- zincblende AlSb: PBE (remark: without LO-TO splitting) highest optical phonon frequency at Γ 304 cm⁻¹; vs experimental value: highest zone-centre phonon 319 cm⁻¹ (infrared reststrahlen reflectivity)
- InTe [R3m], on the lattice of InSe: optB88-vdW polycrystalline shear modulus in the Voigt-Reuss-Hill approximation 18.48 GPa, Young's modulus E in the Hill approximation 50.24 GPa, C11 83.71 GPa, C12 45.10 GPa, C13 44.96 GPa, C33 101.9 GPa
- Hg2PF [R3m], at 4.5 GPa: PBE volume 19.0 Å³ per atom
- NiTiSi2 [P4/mmm]: PBEsol E_form -0.60 eV/atom
- Sn2AgCu5 [Pmm2]: BLYP DOS at the Fermi level 0.278 states/eV per atom
- Li2PdAl [F-43m]: r2SCAN volume 14.0 Å³ per atom; vs experimental value: volume 13.72 Å³/atom (diffraction)
- VTiO4 [Cmmm], on the lattice of CrVO4: PBEsol magnetic moment 0.17 μB/atom
- Ag4Zr3Ge2 [P-62m]: PET-OMat-S (machine-learned potential) lowest zone-center optical phonon frequency (negative if imaginary) 77.17 cm⁻¹
- NbW2MoS8 [P3m1]: GFN1-xTB (tight binding) DOS within ~0.4 eV of E_F 0.252 states/eV per atom, polycrystalline shear modulus in the Voigt-Reuss-Hill approximation 21.90 GPa, Young's modulus E in the Hill approximation 58.39 GPa, C11 167.0 GPa, C12 39.91 GPa, C13 13.92 GPa
- InI [Cmcm], -0.8% uniaxial strain along [010]: r2SCAN longest center-to-vertex distance in the I coordination polyhedron 3.478 Å, strain averaged over the two transverse directions 0.142 %
- InAg2 [Pmm2], +2.4% biaxial strain in the (100) plane: PBE+D3 theoretical E_g 0.00 eV
- L12 AlFe3: PBEsol lowest zone-center optical phonon frequency (negative if imaginary) 231.8 cm⁻¹